Computed values

At the PBE level, MgCdGa4O8 (F-43m, cubic) ((001)-plane biaxial strain: -2%) shows a total (electronic + ionic) dielectric constant of 11. At the PBEsol level, Ca2ZnN2 (I4/mmm, tetragonal) ((001)-plane biaxial strain: +0.8%) (remark: doubtful) shows a total (electronic + ionic) dielectric constant of 16. At the r2SCAN level, Al4P3As (Amm2, orthorhombic) (ε_[010] = -1.2%, uniaxial) shows a total (electronic + ionic) dielectric constant of 10. At the PBE level, KBBF (KBe2BO3F2) (R32, rhombohedral) shows a total (electronic + ionic) dielectric constant of 6. At the PBEsol level, GeSiO4 (P2_1/c, monoclinic) shows a total (electronic + ionic) dielectric constant of 18. At the PBEsol level, TiGeO4 (Cmmm, orthorhombic) (remark: doubtful) shows a total (electronic + ionic) dielectric constant of 66. According to PBEsol, anti-CdCl2-type Cs2O ((0001)-plane biaxial strain: -1.2%) (remark: doubtful) has a total (electronic + ionic) dielectric constant of 12. According to PBEsol, SnSi3C4 (P-43m) has a total (electronic + ionic) dielectric constant of 12. According to PBEsol, CaHF (F-43m, cubic) has a total (electronic + ionic) dielectric constant of 9. At the PBE level, magnesite (MgCO3) ((0001)-plane biaxial strain: +2%) shows a total (electronic + ionic) dielectric constant of 8. Experiment gives unstrained MgCO3 (R-3c) a static permittivity of 8.1 (291 K, at 0.2 MHz). According to PBE, ZnSnO3 (R3c) (remark: doubtful) has a total (electronic + ionic) dielectric constant of 18. According to PBE, InAlN2 (P3m1, trigonal) ((0001)-plane biaxial strain: +1.5%) (remark: doubtful) has a total (electronic + ionic) dielectric constant of 12. At the PBEsol level, cubic perovskite CsMgF3 ((001)-plane biaxial strain: +2.4%) shows a total (electronic + ionic) dielectric constant of 9. At the PBEsol level, MgCdTe2 (R3m, rhombohedral) (remark: doubtful) shows a total (electronic + ionic) dielectric constant of 10. At the PBEsol level, CaMgFeH6 (F-43m, cubic) shows a total (electronic + ionic) dielectric constant of 15. At the PBEsol level, LiOH (R3m, rhombohedral) (ε_[0001] = -4.5%, uniaxial) shows a total (electronic + ionic) dielectric constant of 8. At the PBEsol level, wurtzite BeO (P6_3mc, hexagonal) (ε_[0001] = +1.6%, uniaxial) shows a total (electronic + ionic) dielectric constant of 7. Experiment gives unstrained BeO (P63mc) a static permittivity of 6.9 (ceramic, 97% BeO). At the PBE level, α-quartz SiO2 shows a total (electronic + ionic) dielectric constant of 5. When it is measured, the static permittivity is 4.58 (quartz, single crystal, thickness direction of transducer element). According to PBE, Ba2CaTeO6 (Fm-3m, cubic) (under an applied pressure of 3 GPa) has a total (electronic + ionic) dielectric constant of 20. At the PBE+D3(BJ) level, Janus SnSSe (P3m1) (remark: doubtful) shows a total (electronic + ionic) dielectric constant of 18. At the PBE level, HfZrO4 (Cmmm) (+1% biaxial strain in the (001) plane) shows a total (electronic + ionic) dielectric constant of 36. Experimentally, Hf0.5Zr0.5O2 (alloy, Pca21) has a static permittivity of 33.66 (at 100 kHz, 12 nm ALD ferroelectric film between TiN electrodes, annealed at 500 °C, from butterfly-shaped voltage sweep, capacitance-voltage). At the r2SCAN level, wurtzite AlP (P63mc) shows a total (electronic + ionic) dielectric constant of 10. In the lab, AlP (F-43m) shows a static permittivity of 9.8 (compilation). According to PBEsol, In3AlP4 (R3m, rhombohedral) (remark: doubtful) has a total (electronic + ionic) dielectric constant of 13. According to PBE+D3(BJ), In2SeS (Pm, monoclinic) (uniaxially strained by -3% along [100], zero transverse strain) (remark: doubtful) has a total (electronic + ionic) dielectric constant of 11.